With SevenNet-l3i5 (machine-learned potential), we obtain for CrAu3 [Pm-3m] a longitudinal wave velocity of the polycrystalline aggregate of 3.133 km/s, a transverse elastic wave velocity in the polycrystal of 1.072 km/s and a θD^el of 139.6 K.
Calculations on C1 Ge4 Si1 Sn2 [Fmm2] (+1.6% [001] uniaxial strain) with DFT-r2SCAN yield a lattice constant a of 7.833 angstrom, a b of 7.927 angstrom, a c-axis length of 11.37 angstrom, a crystal density of 5.345 g/cm^3, an average nearest-neighbour interatomic distance of 2.264 angstrom and a minimum distance from C to its nearest neighbors of 2.067 angstrom.
Calculations on ZrAl2Ga [I4/mmm] with DFT-HSE06 yield an atomic volume of 17 Å³ per atom.
Calculations on Fe2Pd2Al [R-3m] with PET-OMat-S (machine-learned potential) (remark: without LO-TO splitting) yield an ω_max(Γ) of 295 cm^-1.
Calculations on ZnSiN2 [R3m] with DSH yield a calculated Eg of 2.3 eV.
Calculations on As4 Cd1 Si2 Zn1 [I-4] with DFT-r2SCAN yield an atomic volume of 23 Å³ per atom.
Calculations on magnesium zinc telluride (MgZn4Te5) [R-3m] with DFT-PBEsol yield a ΔHf of -0.3 eV atom⁻¹.
Experimentally, MgGeN2 (Pna21) has a band gap of 4.28 eV (film, optical transmittance). Calculations on magnesium germanium nitride (MgGeN2) [I-42d] (biaxial ε∥ = -2.4%, (110) plane) with DFT-HSE06 yield a calculated direct gap Eg,dir of 4.149 eV.
Calculations on IrRhCdGa intermetallic [F-43m] with LDA+SOC yield a DOS within ~0.2 eV of EF of 0.311 states/eV per atom and a mean Fermi speed of 7.001 10⁵ m/s.
Calculations on strontium manganese germanide (SrMnGe) [P4/nmm] (+2% [001] uniaxial strain) with DFT-PBEsol yield a strain averaged over the two transverse directions of -0.313 %.
With PET-OMat-S (machine-learned potential), we obtain for Hg4 S1 Se2 Te1 [P-4m2] a softest optical mode frequency at q = 0 (negative if unstable) of 17.09 cm^-1.
In the lab, SiO2 (P3221) at ambient pressure shows a volume of 12.55 Å³/atom (diffraction). With BKS (force field), we obtain for pyrite-type silica [Pa-3] (at a pressure of 6 GPa) an atomic volume of 7 Å³ per atom.